DFT results

crystal; space group; theory; volume [Å³/atom]; experiment
Ba₂TiNbO₆; P4/mmm; DFT-PBEsol; 13.1; -
Ga₂AlAsSb₂; Imm2; DFT-PBE; 27.8; -
MnFe₂; Fmmm; MEAM (force field); 11.9; -
Cd2SeS; P-4m2; DFT-PBE; 27.7; -
GaBSb2; R3m; DFT-PBEsol; 23.0; -
CsCdIBr₂; P4/mmm; DFT-r2SCAN; 37.0; -
sulvanite (Cu₃VS₄); -; BLYP; 21.7; volume = 19.59 Å³/atom (diffraction)
nisbite (nickel diantimonide); -; PET-MAD-S 1.6 (machine-learned potential); 21.2; volume = 20.95 Å³/atom (diffraction)
CsPbICl₂; P4/mmm; PET-OMAD-S (machine-learned potential); 39.7; -
TiPtSe₂Te₂; Cm; r²SCAN+D3(BJ); 24.1; -
Ag6AlSb; Pmm2; DFT-PBE; 18.7; -
cerussite (PbCO3); Pnma; PET-MAD-S 1.6 (machine-learned potential); 13.6; volume = 13.50 Å³/atom (diffraction)
Cu2PBr; R3m; DFT-PBE; 20.2; -
NaC; I41/acd; DFT-PBE; 18.0; volume = 17.13 Å³/atom (diffraction)
TiSi3C4; P3m1; DFT-PBE; 11.2; -
Cs2Y2Hg2Se5S; Amm2; DFT-PBEsol; 29.9; -
TaNbW₂Se₃S₅; Pm; PBE+D3(BJ); 19.0; -
Zn₂GeP₂Cl₂; C2; revPBE+D3(BJ); 21.6; -
spinel cadmium orthosilicate; -; SevenNet-l3i5 (machine-learned potential); 12.2; -
InGaSb₂; Cm; DFT (LDA); 30.8; -
Ta2NbW3C5; P1; PET-OMAD-S (machine-learned potential); 11.2; -
CaPbMg4S6O24; P-3; DFT-PBE; 13.3; -
NaLiSi₄N₆; Cm; DFT-PBEsol; 10.2; -
Pb₂ZrTiO₆ (lead zirconate titanate 50/50); P4mm; MACE-MPA-0+D3(BJ) (machine-learned potential); 13.8; -